orthorhombic PtIr2Rh [Pmm2] was studied in r2SCAN meta-GGA, where its interband ε2 (3 eV) equals 16 and its interband ε2 (5 eV) equals 4.5.
Within r2SCAN+rVV10, orthorhombic TaC2H6TeCl5 [Cmc21] is found to have a gap slope with pressure of -94.8 meV/GPa, a calculated gap slope with log volume of 1.06 eV, a calculated least direct gap slope with log volume of 1.06 eV and a hydrostatic bulk modulus of 11.1 GPa.
Within r2SCAN meta-GGA, monoclinic MnMg5Se6 [C2/m] is found to have a formation energy of -1.4 eV per atom.
Within r2SCAN+rVV10, orthorhombic YBa2GeSe5 [Cmc21] is found to have a nearest neighbours (Ge–Se) of 2.39 Å, a nearest neighbours (Y–Se) of 2.74 Å and a nearest neighbours (Ba–Se) of 3.25 Å.
Within r2SCAN meta-GGA, YAuSi [P63/mmc] is found to have a volume of 21 Å³ per atom. As measured, YAuSi (P63mc) has a volume of 20.03 Å³/atom (diffraction).
The 119Sn Mössbauer spectrum of monoclinic Sn2AuLa8 [C2/m] was studied in r2SCAN meta-GGA, where its isomer shift against CaSnO3 or SnO2 (Sn) equals 1.84 mm/s, its quadrupole splitting (Sn) equals -0.47 mm/s, its field gradient Vzz (Sn) equals 5.44 ×10²¹ V/m² and its field gradient's asymmetry (Sn) equals 0.46.
Within r2SCAN meta-GGA, monoclinic Cu3NiY4 [Pm] is found to have a field gradient Vzz (Ni) of -4.59 ×10²¹ V/m², a field gradient's asymmetry (Ni) of 0.03, a quadrupole coupling size (Ni) of 18.0 MHz and a highest NQR line (Ni) of 8.98 MHz.
Within r2SCAN meta-GGA, Sc8P3S4 [C2/m] is found to have a mean Bader basin volume (Sc) of 12.6 Å³, a mean Bader basin volume (P) of 27.8 Å³ and a mean Bader basin volume (S) of 25.0 Å³.
hexagonal V2Sr3O3S4 [P63] was studied in r2SCAN meta-GGA, where its electron density of states mass equals 5.6 m_e, its effective density of conduction states at 300 K equals 3.3e+20 per cm³, its distance to the next conduction band of its spin equals 0.34 eV, its distance to the conduction bottom of the other spin equals 0.49 eV, its hole mass equals 2.0 m_e and its hole density of states mass equals 6.4 m_e.
Within r2SCAN+rVV10, triclinic Np2NaCl8 [P-1] is found to have a distance to the next valence band of its spin of 0.41 eV and a distance to the valence top of the other spin of 1.81 eV.
Within r2SCAN meta-GGA, rhombohedral RhMg16La2 [R3m] is found to have a nearest neighbours (Mg–Rh) of 2.82 Å, a nearest neighbours (Mg–Mg) of 2.87 Å, a nearest neighbours (La–Rh) of 2.98 Å and a nearest neighbours (La–Mg) of 3.56 Å.
cubic InCuRh2 [Fm-3m] was studied in HSE06 hybrid DFT, where its calculated band gap equals 0.0 eV.
Within r2SCAN meta-GGA, hexagonal Co4GdB [P6/mmm] is found to have a mean Bader charge (Gd) of 1.48 e, a mean Bader charge (Co) of -0.24 e and a mean Bader charge (B) of -0.52 e.
Within HSE06 hybrid DFT, triclinic C8H5FeNO2S [P-1] is found to have a calculated least direct gap of 4.06 eV and a calculated band gap with spin-orbit coupling of 4.03 eV.
Within r2SCAN meta-GGA, orthorhombic In2Zn9Y3 [Immm] is found to have a shear modulus of 45.1 GPa, a Young's modulus of 114 GPa, a Poisson ratio of 0.26, a density of 6.84 g/cm³, a hydrostatic bulk modulus of 78.8 GPa and a universal anisotropy index of 1.2.
monoclinic Sr2Ge2S5 [P21/c] was studied in r2SCAN meta-GGA, where its mean Bader basin volume (Sr) equals 19.3 Å³, its mean Bader basin volume (Ge) equals 14.5 Å³ and its mean Bader basin volume (S) equals 29.9 Å³.